Computed values

Compound, Symmetry, System, lab value, Theory, Result
purple gold (AuAl2), -, 12 GPa, AuAl2 (Fm-3m) at ambient pressure: volume = 18.00 Å³/atom (diffraction), DFT-PBEsol, mean atomic volume 16.5 Å^3/atom
orthorhombic BiZnS, "Pnma, orthorhombic", -, -, DFT (r2SCAN), mean atomic volume 27.5 Å^3/atom
monoclinic B4AsSb3, "Cm, monoclinic", 0.5 GPa, -, DFT-PBEsol, directionally averaged hole effective mass (harmonic mean) 0.215 m_e
hexagonal Tc4V9P, "P63/mmc, hexagonal", -, -, DFT-PBE, lattice parameter a 7.525 Å; unit cell dimension c 8.145 Å
cubic rhodium, "Fm-3m, cubic", -, "plasma energy = 5.19 eV (from infrared Drude fit, optical); Rh (Fm-3m): product of resistivity and mean free path = 4.5 10⁻¹⁶ Ω m² (film, by Fuchs' model, Fuchs-Sondheimer fit of resistivity against thickness)", r²SCAN+rVV10, DOS within ~0.2 eV of E_F 1.270 states/eV per atom; average Fermi velocity 6.286 10⁵ m/s; polarization-averaged intraband plasma energy 10.33 eV; mean ρ_0 × λ over crystal directions 3.241 10⁻¹⁶ Ω m²
La2Sb, I4/mmm, -, "formation enthalpy = -293.8 kJ/mol (300 K, direct-reaction isoperibol calorimetry)", vdW-DF2, ΔH_f -0.79 eV/atom
Hf3Nb3C5, Cm, -, -, DFT-PBE, DOS within ~0.4 eV of E_F 0.294 states/eV per atom
trigonal ordered InSb0.25As0.75, "P3m1, trigonal", -0.8% biaxial strain parallel to (0001), -, DFT-PBEsol, strain perpendicular to the (0001) plane 0.480 %
spinel Lu2CdS4, -, -, -, PET-OMAD-S (machine-learned potential), ΔH_f -1.52 eV/atom
wurtzite AlN, P63mc, "-2.4% biaxial strain in the (0001) plane, other dimensions held", -, AM05, strain energy 20.31 meV per atom; mean biaxial stress (tension positive) -13.59 GPa
W3Cu, Cmmm, at 4.5 GPa, -, DFT-PBEsol, DOS within ~0.2 eV of E_F 0.591 states/eV per atom; average Fermi velocity 5.296 10⁵ m/s
monoclinic ordered CdS0.5Se0.5, "Cm, monoclinic", -, -, DFT-PBEsol, directionally averaged hole effective mass (harmonic mean) 0.233 m_e